According to r²SCAN+D3(BJ), Bi3S3Se2 [I4/mmm] has a ΔH_f of -0.14 eV atom⁻¹.
According to AM05, GaNi2Zn [P6_3/mmc, No. 194] (remark: doubtful: it includes the strain energy of another functional's geometry) has a ΔH_f of -0.26 eV atom⁻¹.
According to RPA@r²SCAN, CdNa2O4Ti [I-4, No. 82] has a ΔH_f of -2.23 eV atom⁻¹.
According to SevenNet-0 (machine-learned potential), NaIrTe2 [P-3m1] has a ΔH_f of -0.50 eV atom⁻¹.
According to LAK, MoRu4Sc3 [P4/mmm, No. 123] has a ΔH_f of -0.49 eV atom⁻¹.
According to LDA, RbAuF6 [R-3m] (remark: doubtful: it includes the strain energy of another functional's geometry) has a ΔH_f of -1.68 eV atom⁻¹.
At the SevenNet-l3i5 (machine-learned potential) level, GaNRuSr2 [P4/mmm, No. 123] shows a ΔH_f of -0.28 eV atom⁻¹.
According to rVV10, VTe2 [P63mc] has a ΔH_f of -0.24 eV atom⁻¹.
At the optB88-vdW level, Ca2CoNiP4Pd2 [C222, No. 21] shows a ΔH_f of -0.81 eV atom⁻¹.
At the PBEsol level, CuHgNaSe4Sn [I-4, No. 82] shows a ΔH_f of -0.39 eV atom⁻¹.
According to optB88-vdW, BiScSeTe2 [R-3m, No. 166] (remark: doubtful: it includes the strain energy of another functional's geometry) has a ΔH_f of -0.84 eV atom⁻¹.
According to TM, AlLa3Tl2Y3Zn3 [Imm2, No. 44] (remark: doubtful: it includes the strain energy of another functional's geometry) has a ΔH_f of -0.35 eV atom⁻¹.
According to r²SCAN+rVV10, V3W5 [Im-3m, No. 229] has a ΔH_f of -0.09 eV atom⁻¹.
According to MACE-MPA-0 (machine-learned potential), Ta4GeSi7 [P4mm] has a ΔH_f of -0.37 eV atom⁻¹.
At the PBEsol level, BiCo [P6_3/mmc, No. 194] shows a ΔH_f of 0.17 eV atom⁻¹.
At the r²SCAN+rVV10+SOC level, CdPb3S2Te2 [Pmmm, No. 47] shows a ΔH_f of -0.40 eV atom⁻¹.
At the PET-OMAD-S (machine-learned potential) level, InLaNY2 [P4/mmm, No. 123] shows a ΔH_f of -0.98 eV atom⁻¹.
At the r²SCAN+D3(BJ) level, Hf2S4Se2Zr [P3m1, No. 156] shows a ΔH_f of -1.78 eV atom⁻¹.
At the LDA level, Br6CdSi [R-3, No. 148] (remark: doubtful: it includes the strain energy of another functional's geometry) shows a ΔH_f of -0.92 eV atom⁻¹.
At the r²SCAN level, AlB2-type MgB2 [P6/mmm] shows a ΔH_f of -0.19 eV atom⁻¹. Experimentally, it has a formation enthalpy of -13.3 kcal/mol (298 K).
According to BLYP, BaLa [P-6m2, No. 187] has a ΔH_f of 0.14 eV atom⁻¹.
At the LDA level, Mn2V [I4/mmm, No. 139] shows a ΔH_f of -0.13 eV atom⁻¹.
At the vdW-DF-cx level, IrMg3Sc4 [P4/mmm, No. 123] (remark: doubtful: it includes the strain energy of another functional's geometry) shows a ΔH_f of -0.28 eV atom⁻¹.
At the SevenNet-0 (machine-learned potential) level, MAX-phase CGaMo2 shows a ΔH_f of -0.22 eV atom⁻¹.
At the HSE06 level, B3Mo [R-3m, No. 166] shows a ΔH_f of -0.34 eV atom⁻¹.
According to r²SCAN, Pd3In [P63/mmc] has a ΔH_f of -0.48 eV atom⁻¹. In the lab, Pd3In (I4/mmm) shows a formation enthalpy of -212.6 kJ/mol (powder, 320 K, liquid-tin solution calorimetry).
According to AM05, HfSr2Te4 [Pbam, No. 55] (remark: doubtful: it includes the strain energy of another functional's geometry) has a ΔH_f of -1.22 eV atom⁻¹.
According to PBEsol, NiTi2V [P4/mmm, No. 123] has a ΔH_f of -0.21 eV atom⁻¹.
At the PET-MAD-S 1.6 (machine-learned potential) level, WMoSiN [Pmm2] shows a ΔH_f of -0.12 eV atom⁻¹.
At the PBEsol level, InNi3Sn2 [P6/mmm, No. 191] shows a ΔH_f of -0.30 eV atom⁻¹.
At the rMS-RPBEl level, Ca5MgSe6 [Cm, No. 8] (remark: doubtful: it includes the strain energy of another functional's geometry) shows a ΔH_f of -1.67 eV atom⁻¹.
At the SCAN+rVV10 level, AsIn5P3Sb [Cm, No. 8] (remark: doubtful: it includes the strain energy of another functional's geometry) shows a ΔH_f of -0.25 eV atom⁻¹.